First-principles data

At the MACE-MPA-0 (machine-learned potential) level, LaRu₂Ge₂ in I4/mmm (-1% biaxial strain in the (110) plane) shows a lowest optical phonon frequency at Γ (imaginary shown as negative) of 73.79 1/cm.
At the SevenNet-0 (machine-learned potential) level, MgLaLuO₄ in I4mm (remark: without LO-TO splitting) shows a highest Γ-point phonon frequency of 759 1/cm.
As measured, unstrained TiO2 (rutile, P42/mnm) has an electronic permittivity of 7.33 (low temperature), a refractive index of 2.6 (single crystal, at 1000 nm) and a size of the birefringence of 0.287 (visible). At the DFT (PBEsol) level, rutile titanium dioxide (+0.5% biaxial strain in the (001) plane) shows a mean electronic dielectric constant ε_∞ of 7.854, an isotropically averaged refractive index n(λ → ∞) of 2.803 and an optical anisotropy Δn (n_e − n_o) of 0.270.
At the SCAN level, KLiNb₂O₆ in R3m (+0.8% biaxial strain in the (0001) plane) (remark: doubtful) shows a harmonic average of the effective mass of holes over crystal directions of 2.113 m0.
At the DFT (PBE) level, Co2PdNi2 in R-3m shows a net spin moment of 1.03 μ_B/atom.
When BaTiO3 (Amm2) is measured, a = 3.99, b = 5.669, c = 5.682 Å (diffraction, on the paper's own axes). When BaTiO3 (P4mm) is measured, the density is 6.02 g/cm³ (300 K). At the DFT (PBE) level, orthorhombic perovskite barium titanate shows a unit-cell parameter a of 3.982 Å, a b of 5.808 Å, a length of lattice vector c of 5.860 Å, a theoretical density of 5.715 g/cm³, an average nearest-neighbor distance of 2.069 Å and a minimum nearest-neighbour distance for Ti of 1.849 Å.
According to DFT-LDA, CaHfCo₅Ni₅ in Cmm2 has an average DOS within approximately ±0.4 eV of the Fermi level of 1.261 states/eV per atom, a spin polarisation in the vicinity of the Fermi level of -48.83 % and a maximum site-projected spin moment of 1.453 μ_B.
Experiment gives InAs (F-43m) a volume of 27.79 Å³/atom (diffraction). At the DFT-LDA level, rocksalt indium arsenide in Fm3̄m shows an atomic volume of 21.9 A^3/atom.